Simulation summary

crystal & space group & case & functional & remark & result & measured \\
\hline
RbKLi2Se2 & P4mm, No. 99 & Se-site As (site 2 of 2), on 1 of 8 sublattice sites & HSE12 & doubtful: the cells may be in different spin or electronic states, so their differences needn't come from the stated change & computed widest band gap in the vicinity of the Fermi level 1.535 eV; computed gap between the highest occupied and lowest unoccupied levels 1.141 eV & - \\
Nb4VC5 & C2/m, No. 12 & C-site S (next to 4 Nb and 2 V), on 1 of 15 sublattice sites & DFT-HSE06 & - & substitution energy E_sub 0.01 eV & - \\
Ti2MnFeRh2Al2 & P-4m2, No. 115 & neutral vacancy on the Rh sublattice (site 1 of 2), 32-atom simulation cell, with respect to the elemental phases & SevenNet-0 (machine-learned potential) & - & energy of formation 2.37 eV & - \\
Fe3Al4 & I4/mmm & Zn substituting for Fe (9-fold site), 1 in 15 & PBEsol+DMFT & - & largest local d moment surviving at long times in the paramagnet 1.171 μ_B; max. instantaneous d moment 1.996 μ_B & - \\
Pb2CdSSe2 & Imm2, No. 44 & - & OFR2 & doubtful & electron effective mass m* 0.18 mₑ & - \\
Cu4Zn8Sn & C2/m, No. 12 & - & DFT-r2SCAN & - & a-axis length 9.987 Å; b 8.646 Å; unit-cell parameter c 4.998 Å & - \\
ZrBi & P4/nmm & - & DFT-PBEsol & - & average DOS within approximately ±0.2 eV of the Fermi level 0.580 states/eV per atom; ⟨v_F⟩ 5.247 10⁵ m/s & - \\
YGaGe & P3m1, No. 156 & - & HISS & - & computed energy gap 0.00 eV & - \\
Ga3AlBAs5 & Imm2, No. 44 & - & DFT-r2SCAN & - & electron effective mass m* 0.14 mₑ & - \\
Fr2AlSb2 & C2/c, No. 15 & Al-site Cd, on 1 of 6 sublattice sites & DFT-PBEsol & - & substitution energy E_sub 0.79 eV & - \\
Zr5Cu3 & P4/mmm & neutral Zr vacancy (site 3 of 3), 32-atom cell, Cu-rich & DFT-PBEsol & - & energy of formation 2.68 eV & - \\
angelellite (Fe4As2O11) & P-1, No. 2 & - & DFT-r2SCAN & not the ground state & largest local spin magnetic moment μ_spin 4.044 μ_B & ordered moment 4.37 μB (for Fe, neutron powder diffraction) \\
D1a MoNi4(101) slab & - & 6.0 Å thick film & DFT-HSE06 & doubtful: it includes the strain energy of another functional's geometry & surface formation energy 2.93 J m⁻² & - \\
Au13Ag3 & Amm2, No. 38 & neutral vacancy on the Ag sublattice (next to 2 Ag and 10 Au), 32-atom cell, Au-rich growth conditions & MS0 & doubtful: it includes the strain energy of another functional's geometry & energy of formation 0.69 eV & - \\
beta-OsP4 & P-1 & - & SCAN & doubtful: it includes the strain energy of another functional's geometry & enthalpy of formation -0.46 eV per atom & - \\
TiS2 & - & Ti-site Ta in a sheet, 25% Ta doping & MS2 & - & average DOS within approximately ±0.4 eV of the Fermi level 0.381 states/eV per atom & - \\
Mo3Ru5 & P-6m2 & (11-20) surface, 5.5 Å film & DFT-r2SCAN & - & surface formation energy 2.95 J m⁻² & - \\
In3Al5PAs7 & Cm, No. 8 & neutral interstitial P, 48-atom simulation cell, with respect to the elemental phases & r²SCAN+D3(BJ)-ATM & doubtful: it includes the strain energy of another functional's geometry & energy of formation 2.60 eV & - \\
Fr2PdSe2 & Immm, No. 71 & Se-site Cl, on 1 of 14 sublattice sites & DFT-HSE06 & - & computed widest band gap in the vicinity of the Fermi level 1.115 eV; computed gap between the highest occupied and lowest unoccupied levels 1.115 eV; cell spin magnetic moment 1 μ_B; largest local spin magnetic moment μ_spin 0.522 μ_B & - \\
CrRh3(11-20) slab & P-6m2, No. 187 & 8.0 Å thick film & HSE03 & doubtful: it includes the strain energy of another functional's geometry & surface formation energy 2.63 J m⁻² & - \\
NbPd2Al3 & P4/mmm & (101) surface, 5.6 Å film & DFT-PBEsol & - & vacuum work function 4.51 eV & - \\
WMo3Se7Te & Pm, No. 6 & neutral vacancy on the Mo sublattice (next to 4 Se and 2 Te), 24-atom simulation cell, with respect to the elemental phases & r²SCAN+D3(BJ) & - & energy of formation 4.52 eV & - \\
VSe2 & R3m & sheet, 1 layer & rVV10 & - & energy of cleavage 0.44 J m⁻² & - \\
KZnAsO4 & C2, No. 5 & - & DFT-HSE06 & - & a-axis length 5.593 Å; unit-cell parameter c 7.848 Å; D_calc 3.293 g/cc; nearest-neighbor distance averaged over all atoms 1.873 Å; Zn–neighbour distance averaged over the 4 closest atoms 1.965 Å & - \\